Simulation summary

At the DFT-PBEsol level, α-ZnAl2S4 shows a harmonic average of the effective mass of holes over crystal directions of 0.599 m_e.

According to DFT-PBE, MoH2 (molybdenum hydride) (Fm-3m, #225) has a VRH Poisson's ratio of 0.307, an isotropic aggregate VP of 6.629 km s⁻¹, a transverse sound velocity vt of the polycrystalline aggregate of 3.496 km s⁻¹ and a ΘD (elastic) of 604.0 K.

At the PBEsol on HSE06 bands + spin-orbit coupling level, GaAl2N3 (gallium aluminum nitride) (P3m1, #156) (-1% biaxial strain in the (0001) plane) shows a μn (directional avg., T = 300 K) of 469.5 cm²/(V s), an electron mobility μn (avg. in strained plane, T = 300 K) of 453.5 cm²/(V s), an out-of-plane component of the electron mobility μn under in-plane strain (300 K) of 501.5 cm²/(V s), an orientation-averaged mobility of holes at 300 K of 31.31 cm²/(V s), an in-plane averaged hole mobility μh (strained plane, T = 300 K) of 46.06 cm²/(V s) and a component of the hole mobility tensor normal to the strained plane at 300 K of 1.809 cm²/(V s).

According to DFT (LDA), fcc Ag (at 5 GPa) has an electronic DOS in a window of about ±0.2 eV centered on the Fermi energy of 0.257 states/eV per atom, a mean carrier speed at the Fermi energy of 14.37 10⁵ m/s, a free-carrier plasma energy averaged over all directions of 9.361 eV and an orientationally averaged ρλ figure of merit of 8.153 10⁻¹⁶ Ω m². In experiments on Ag (Fm-3m) at ambient pressure, the plasma energy is 9.01 eV (Drude fit by eye to infrared optical constants).

At the DFT-PBEsol level, w-BN (-3.6% biaxial strain in the (10-10) plane) shows an incompressibility of 485 GPa. As measured, unstrained BN (wurtzite, P63mc) has a bulk modulus of 400 GPa (300 K).

According to DFT-r2SCAN, L10 PdCd has an electronic DOS in a window of about ±0.2 eV centered on the Fermi energy of 0.248 states/eV per atom and a mean carrier speed at the Fermi energy of 10.65 10⁵ m/s.

According to BLYP, CdO (Fm-3m) (at 4 GPa) has an average volume per atom of 13.8 Å³/atom. Measurements on CdO (Fm-3m) at ambient pressure find a volume of 12.94 Å³/atom (diffraction).

According to DFT-PBEsol, TiAl2Ru3 intermetallic (P4/mmm, #123) has a room-temperature resistivity of 11.3 μΩ-cm.

According to DFT-PBEsol, YAlN2 (yttrium aluminum nitride) (P3m1, #156) has a lattice parameter a of 3.462 angstrom, a c-axis length of 5.433 angstrom, a theoretical density of 4.237 g/cm3 and a mean nearest-neighbor separation of 1.978 angstrom.

At the PET-OMAD-S (machine-learned potential) level, TiAl intermetallic (P-3m1, #164) shows a formation enthalpy of -0.15 eV atom⁻¹. Experiment gives TiAl (γ, P4/mmm) a formation enthalpy of -75.32 kJ/mol (300 K).

According to DFT-PBEsol, LiCuGa2Te4 (lithium copper gallium telluride) (I-4, #82) has a harmonic average of the effective mass of holes over crystal directions of 0.226 m_e, a Hill shear modulus of 18.51 GPa, a Young's modulus (Voigt–Reuss–Hill average) of 48.38 GPa, a highest Γ-point phonon frequency of the simulation cell of 359.5 cm^-1, a formation energy referenced to the I-42d phases of LiGaTe2 and CuGaTe2 of 8.306 meV/atom and a VRH Poisson's ratio of 0.307.

According to DFT-PBE, zinc-blende ZnSe (+1% biaxial strain in the (001) plane) has a computed band gap Eg of 1.05 eV. In the lab, unstrained ZnSe (cubic, F-43m) shows a band gap of 2.8 eV.

According to DFT-PBE, Ni3RhAl4 intermetallic (Im-3m, #229) has a formation enthalpy of -0.72 eV atom⁻¹.

According to HSE06@PBE, GaBPSb (P3m1) (at 6 GPa) has a computed band gap Eg of 1.22 eV.

At the DFT-PBE level, CuAl3 intermetallic (I4/mmm, #139) shows an electronic DOS in a window of about ±0.2 eV centered on the Fermi energy of 0.344 states/eV per atom and a mean carrier speed at the Fermi energy of 12.44 10⁵ m/s.

At the EAM (force field) level, WMoAgAl5 intermetallic (P4/mmm, #123) shows an incompressibility of 71 GPa.

At the DFT-PBEsol level, rock-salt CaSe (+2% uniaxial strain along [001]) shows a theoretical density of 3.868 g/cm3, a mean nearest-neighbor separation of 2.923 angstrom, a shortest bond length from Se to its first coordination sphere of 2.923 angstrom, a first-shell Se bond distance (max.) of 2.990 angstrom and a mean lateral strain ε_lat of -0.267 %. As measured, unstrained CaSe (cubic, Fm-3m) has a density of 3.8 g/cm³ (298 K).

At the BLYP level, TiWCo6 (P-6m2) shows a computed band gap Eg of 0.00 eV.

According to DFT (LDA), chalcopyrite LiGaTe2 (I-42d) has an average volume per atom of 28.2 Å³/atom.

At the DFT-r2SCAN level, HfZrCN (P4/mmm, #123) shows an electronic DOS in a window of about ±0.2 eV centered on the Fermi energy of 0.223 states/eV per atom, a mean carrier speed at the Fermi energy of 9.014 10⁵ m/s, a Hill shear modulus of 194.8 GPa, a Young's modulus (Voigt–Reuss–Hill average) of 466.5 GPa, a c11 of 509.0 GPa and a c12 of 145.6 GPa.

According to PET-OMAD-S (machine-learned potential), MgPbSnSe3 (magnesium lead tin selenide) (P3m1, #156) has an average volume per atom of 25.0 Å³/atom.

According to DFT (LDA), B1 CsF has a computed band gap Eg of 5.19 eV. In experiments on it, the band gap is 10.0 eV.

According to PBE+D3(BJ), Cd2STe (P-4m2, #115) (-0.75% biaxial strain in the (001) plane) has a strain-induced change in total energy of 0.515 meV/atom and an average of the two in-plane principal stresses (tension taken as positive) of -0.302 GPa.

At the DFT-PBEsol level, ZrWAlC (zirconium tungsten aluminum carbide) (P-6m2, #187) shows an electronic DOS in a window of about ±0.2 eV centered on the Fermi energy of 0.549 states/eV per atom, a Hill shear modulus of 108.6 GPa, a Young's modulus (Voigt–Reuss–Hill average) of 269.5 GPa, a c11 of 309.6 GPa, a c12 of 94.32 GPa and a c13 of 117.1 GPa.